{"compound": "Tl2SrCr2O8", "space_group": "R-3m, No. 166", "method": "r²SCAN", "Bader volume averaged over Tl sites [Å³]": 25.2, "Bader volume averaged over Sr sites [Å³]": 17.4, "Bader volume averaged over Cr sites [Å³]": 7.0, "Bader volume averaged over O sites [Å³]": 15.4}
{"compound": "Bi3AsTe6", "space_group": "R3m", "method": "r²SCAN+rVV10", "CBM effective mass [m_e]": 0.34}
{"compound": "Ca2Pt2GaGe3", "space_group": "Cm, No. 8", "method": "r²SCAN", "bulk modulus B0 [GPa]": 67}
{"compound": "SrAuSn", "space_group": "P-6m2, No. 187", "method": "r²SCAN", "DOS at EF [per eV per atom]": 0.30}
{"compound": "YSc2Au", "space_group": "Cmcm", "method": "r²SCAN", "Fermi-level DOS projected onto Y 4d orbitals (per eV per Y atom)": 0.92, "Fermi-level DOS projected onto Sc 3d orbitals (per eV per Sc atom)": 0.76, "Fermi-level DOS projected onto Au 5d orbitals (per eV per Au atom)": 0.051}
{"compound": "Cu3Ag2Au4", "space_group": "C2/m", "method": "r²SCAN", "ρ × λ (worst axis) [×10⁻¹⁶ Ω m²]": 10.5}
{"compound": "AlSn4Se6", "space_group": "P1, No. 1", "system": "119Sn Mössbauer resonance", "method": "r²SCAN+rVV10", "average isomer shift relative to CaSnO3 or SnO2 [mm/s]": 3.25}
{"compound": "WMoNi6", "space_group": "Pmm2", "method": "r²SCAN", "mean imaginary part of the interband dielectric function from 800 to 2500 nm": 39}
{"compound": "B2 lead sulfide", "method": "r²SCAN", "remark": "metallic, and in good metals electrons carry most of the heat", "B/G": 3.58, "speed of sound (longitudinal) [km/s]": 3.21, "transverse wave speed cT [km/s]": 1.45, "Debye sound velocity vD [km/s]": 1.63, "Debye temperature [K]": 169, "minimum lattice contribution to the thermal conductivity [W m-1 K-1]": 0.41, "expt.": "PbS (Fm-3m): longitudinal speed of sound 3450 m/s (300 K, ultrasonic pulse-echo), transverse speed of sound 1900 m/s (300 K, ultrasonic pulse-echo), mean speed of sound 2.128 km/s; PbS (cubic, Fm-3m): Debye temperature 227 K (single crystal)"}
{"compound": "potassium tetrabromopalladate(II) (K2PdBr4)", "space_group": "P4/mmm, No. 123", "method": "r²SCAN with spin–orbit coupling", "spin splitting ΔEVB [meV]": 0.00, "valence-band spin-splitting constant [eV Å]": 0.00, "SOC-induced conduction-band spin splitting [meV]": 0.00, "spin-splitting coefficient αCB [eV Å]": 0.00}
{"compound": "Cs2CdSnSe4", "space_group": "I-42m, No. 121", "method": "HSE", "theoretical minimum direct band gap [eV]": 2.68, "bandgap calculated with spin–orbit coupling (SOC) [eV]": 2.52, "theoretical Eg^dir (with SOC) [eV]": 2.52}
{"compound": "La2Pd4Zn3Sn", "space_group": "P-4m2, No. 115", "method": "r²SCAN", "n(Zn 3d) per atom summed over filled states": 10, "EF-referenced center of mass of the occupied Zn 3d partial DOS [eV]": -7.26, "n(Sn 5s) per atom summed over filled states": 1.4, "EF-referenced center of mass of the occupied Sn 5s partial DOS [eV]": -7.68, "n(Sn 5p) per atom summed over filled states": 3.0, "EF-referenced center of mass of the occupied Sn 5p partial DOS [eV]": -2.85}